Computed values

[mBJ] LiBO2 (I-42d): computed band gap = 10.30 eV [experimental value: LiBO2 (P21/c): optical gap 7.56 eV (vacuum-UV transmission cutoff)]